Computed values

When intermetallic Zr₅MnTl₃ (P6₃/mcm) (transition: Néel) is calculated with PBE force theorem, mean field, the mean-field Néel temperature by the force theorem is 180 K. We ran r2SCAN on intermetallic Sc₂MnFeNi₈ (P4̄m2) and found that its formation energy is -0.31 eV/atom. When Mn₂PN₃ (Imm2) is calculated with r2SCAN+rVV10, the largest atomic moment is 3.57 μB, the magnetisation is 0.00 T and the lead of parallel spins over the best other order is -542 meV per magnetic atom. We ran r2SCAN on lutetium copper sulfide (LuCu₅S₄) (Pmn2₁) and found that its formation energy is -0.71 eV/atom. We ran HSE06 on Sn3(PO4)F3 (R3) and found that its calculated least direct gap is 4.77 eV. Experimentally, it has a band gap of 4.31 eV (powder, 295 K, diffuse reflectance). We ran r2SCAN on TlAg4CuSe3 (P2) and found that its density is 8.07 g/cm³, its energy above competing phases is 31 meV/atom and its cohesive energy is 2.96 eV/atom. When YRh2Pb (Fm-3m) is calculated with PBE, the magnetic moment is 0.00 μB/atom. We ran PBEsol+DMFT at 600 K with a fixed double counting on copper nickel tin sulfide (CuNi₃Sn₂S₈) (Imm2) and found that its magnetic ions' share of the states at the poorer edge of the gap by DMFT, taken as 0 if there is no gap or a wide band sets it is 0.0 %. When BaFe₂(PO₄)₂ (P1̄) is calculated with r2SCAN, the largest atomic moment is 3.46 μB, the magnetisation is 0.00 T and the lead of parallel spins over the best other order is -4 meV per magnetic atom. Experimentally, BaFe2(PO4)2 (R-3) has an ordered moment of 5 μB (for Fe, powder neutron diffraction). We ran r2SCAN+rVV10 on PbSO₄ (I4₁/a) and found that its volume is 13.0 Å³/atom. We ran G0W0 with spin-orbit coupling on strontium mercury fluoride (SrHgF₃) (P3̄m1) and found that its calculated band gap is 3.72 eV. We ran r2SCAN+rVV10 on thallium fluoride (TlF₃) (I4̄) and found that its density is 9.09 g/cm³, its energy above competing phases is 78 meV/atom and its cohesive energy is 3.24 eV/atom. Experimentally, TlF3 (Pnma) has a density of 8.65 g/cm³ (298 K). When CdClF (P213) is calculated with r2SCAN, the formation energy is -1.91 eV/atom. When HfSe2S (P21/m) (gap: HSE06, wavelength: 589, thickness: 500) is calculated with r2SCAN+rVV10, the calculated Kane energy of the transition across the least direct gap is 0.00 eV. When intermetallic UCuGa (P6₃/mmc) is calculated with r2SCAN, the formation energy is -0.23 eV/atom. We ran r2SCAN+rVV10 on gadolinium magnesium antimonide (Gd₂MgSb₄) (P4̄m2) and found that its calculated band gap is 0.00 eV.